Calculated properties

Measurements on ZnB12O14(OH)10 (P21/c) find a volume of 8.94 Å³/atom (296 K, diffraction). Within RPBE, ZnB12O14(OH)10 (space group P21/c) is found to have a mean atomic volume of 9.8 Å³ per atom.
Within r²SCAN0, 1T-Se$_2$V (space group P$\bar{3}$m1, #164) (remark: in its own antiferromagnetic order) is found to have a net spin moment of 0.00 μB/atom.
As measured, Ba4NaO12Sb3 (Im-3m) has a static permittivity of 14.8 (cubic, at 1 MHz). Ba$_4$NaO$_{12}$Sb$_3$ (space group Im$\bar{3}$m, #229) was studied in PBE0, where its ε$_s$ equals 26.4.
Within r²SCAN0, malayaite (CaO$_5$SiSn) is found to have an electronic contribution to the dielectric constant of 2.96.
the Ca-Mg-Bi compound CaMg$_2$Bi$_2$ (space group P$\bar{3}$m1, #164) (structure relaxed with r2SCAN+rVV10) was studied in evGW0, where its calculated E$_{gap}$ equals 1.54 eV.
Within BEEF-vdW, Ba$_2$O$_{15}$P$_5$Rb (space group Pc, #7) is found to have a calculated E$_{gap}$ of 5.28 eV.
Measurements on Ti2O3 (R-3c) find a formation enthalpy of -1521 kJ/mol (298 K, Kubaschewski thermochemical tables). Within HSE06+D3, corundum-type Ti2O3 (space group R-3c) is found to have a formation energy from the elements of -3.08 eV per atom.
Within r²SCAN+U, BaDy2CuO5 (space group Pnma) (remark: 4f moments left out) is found to have a Cu spin moment of 0.65 μB.
Experimentally, CN2Sr (phase not stated) has a formation enthalpy of -72.5 kcal/mol (298 K). Within LAK, beta-CN$_2$Sr is found to have a formation energy from the elements of -0.99 eV per atom.
Experimentally, GdNi (Cmcm) has a = 3.778, b = 10.365, c = 4.221 Å (diffraction, on the paper's own axes). the Gd-Ni compound GdNi (space group Cmcm, #63) was studied in r²SCAN+D4, where its lattice constant a equals 3.755 Å, its b lattice parameter equals 10.307 Å and its length of lattice vector c equals 4.162 Å.
EuGeK$_2$Se$_5$ (space group P2$_1$/c, #14) was studied in HSEsol, where its formation energy from the elements equals -1.16 eV per atom.
As measured, C4CdK2N4 (Fd-3m) has a = 12.84 Å (spinel). Within r²SCAN, C$_4$CdK$_2$N$_4$ (space group Fd$\bar{3}$m, #227) is found to have a lattice constant a of 12.864 Å.
tetragonal SiU$_3$ was studied in LAK (remark: in its own antiferromagnetic order), where its net spin moment equals 0.00 μB/atom.
In experiments on HKO (P21/m), the formation enthalpy is -424.8 kJ/mol (298 K). HKO (space group P2$_1$/c, #14) was studied in r²SCAN+rVV10, where its formation energy from the elements equals -1.48 eV per atom.
Measurements on GaNTi2 (P63/mmc) find a = 3 Å (hexagonal). MAX-phase GaNTi$_2$ was studied in vdW-DF-cx, where its lattice constant a equals 2.984 Å and its length of lattice vector c equals 13.205 Å.
Within r²SCAN+rVV10, SeO2 (space group P42/mbc) is found to have an atomization energy per atom of 3.55 eV per atom.
As measured, Cs2AgSbCl6 (Fm-3m) has a = 10.664 Å (213 K, diffraction). Within rev-vdW-DF2, Cs2AgSbCl6 double perovskite (space group Fm-3m) is found to have a lattice constant a of 10.668 Å.
As measured, La3LuSe6 (Pnnm) has a = 14.62, b = 17.574, c = 4.154 Å (193 K, diffraction, on the paper's own axes). lanthanum lutetium selenide (La$_3$LuSe$_6$) (space group Pnnm, #58) was studied in LDA, where its lattice constant a equals 14.400 Å, its b lattice parameter equals 17.294 Å and its length of lattice vector c equals 4.097 Å.
In experiments on B4C (R-3m), the formation enthalpy is -71.1 kJ/mol, or -0.147 eV/atom (298.15 K). B$_4$C (space group Cm, #8) was studied in PBE+D3, where its formation energy from the elements equals -0.10 eV per atom.
In the lab, EuLiPSe4 (Ama2) shows an optical gap of 2.0 eV (at an unstated temperature). EuLiPSe$_4$ (space group Ama2, #40) (structure relaxed with r2SCAN+rVV10) was studied in LC-ωPBE, where its calculated smallest direct gap equals 6.33 eV.
Measurements on CHf (Fm-3m) find a C44 of 180 GPa. rocksalt CHf (space group Fm$\bar{3}$m, #225) was studied in LDA, where its C$_{33}$ equals 570 GPa, its C$_{44}$ equals 179 GPa and its C$_{66}$ equals 179 GPa.
Measurements on Rb2CuVS4 (Fddd) find a volume of 26.55 Å³/atom (293 K, diffraction). Within optB86b-vdW, rubidium copper vanadium sulfide (Rb$_2$CuVS$_4$) (space group Fddd, #70) is found to have a mean atomic volume of 25.9 Å³ per atom.
Li2ZrF6 (space group P-31m) was studied in vdW-DF-cx, where its formation energy from the elements equals -3.49 eV per atom.
Ba2ZnSi2O7 (space group C2/c) was studied in revPBE+D3, where its lattice constant a equals 8.467 Å, its b lattice parameter equals 10.767 Å, its length of lattice vector c equals 8.485 Å and its crystallographic angle β equals 111.29 °.